Calculated properties

Nb2Ta2C3 [I4/mmm, #139] was studied in PET-OMat-S (machine-learned potential) (remark: without LO-TO splitting), where its top optical phonon equals 710 cm⁻¹. TaFeLaNaO6 [F-43m, #216] was studied in PET-OMat-S (machine-learned potential) (remark: without LO-TO splitting), where its top optical phonon equals 839 cm⁻¹. Within PET-OMat-S (machine-learned potential), α-NiS [P63/mmc, #194] (biaxial ε∥ = -2.4%, (0001) plane) (remark: without LO-TO splitting) is found to have a top optical phonon of 281 cm⁻¹. Experimentally, unstrained NiS (R3m) has a highest zone-centre phonon of 370 cm⁻¹ (Raman). Within GFN1-xTB (tight binding), ordered W0.5Mo0.5S2 [P-6m2, #187] (under 1 GPa) (remark: without LO-TO splitting) is found to have a top optical phonon of 448 cm⁻¹. thiogallate-type Al2CdSe4 was studied in DFT (PBEsol) (remark: without LO-TO splitting), where its top optical phonon equals 371 cm⁻¹. AlBaSi [P-6m2, #187] (biaxial ε∥ = -1.5%, (0001) plane) was studied in AM05 (remark: without LO-TO splitting), where its top optical phonon equals 449 cm⁻¹. Within PET-OMat-S (machine-learned potential), AlGa2As2Sb [P3m1, #156] (+1% uniaxial strain parallel to [11-20]) (remark: without LO-TO splitting) is found to have a top optical phonon of 320 cm⁻¹. Within MACE-MPA-0 (machine-learned potential), SnTaS4 [Cmmm, #65] (remark: without LO-TO splitting) is found to have a top optical phonon of 351 cm⁻¹. ordered Ge0.25Si0.75 [Pmc21, #26] (strained +4.5% in shear between [001] and [100]) was studied in PET-MAD-S 1.6 (machine-learned potential) (remark: without LO-TO splitting), where its top optical phonon equals 489 cm⁻¹. Experimentally, Ge0.25Si0.75 (diamond-type random alloy, Fd-3m) has a highest zone-centre phonon of 502 cm⁻¹ (film, 300 K, Raman scattering). Within DFT (PBEsol), FeBi2ScO6 [R3, #146] (-1.5% uniaxial strain parallel to [0001]) (remark: not the ground state; without LO-TO splitting) is found to have a top optical phonon of 636 cm⁻¹. Within PET-MAD-S 1.6+D3(BJ) (machine-learned potential), cubic ZrBaO3 [Pm-3m, #221] (biaxial ε∥ = +2.4%, (110) plane) (remark: without LO-TO splitting) is found to have a top optical phonon of 480 cm⁻¹. Measurements on unstrained ZrBaO3 (cubic perovskite, Pm-3m) find a highest zone-centre phonon of 516 cm⁻¹ (single crystal, infrared reflectivity with Kramers-Kronig analysis). AuCaAs [P63/mmc, #194] was studied in DFT (PBEsol) (remark: without LO-TO splitting), where its top optical phonon equals 220 cm⁻¹.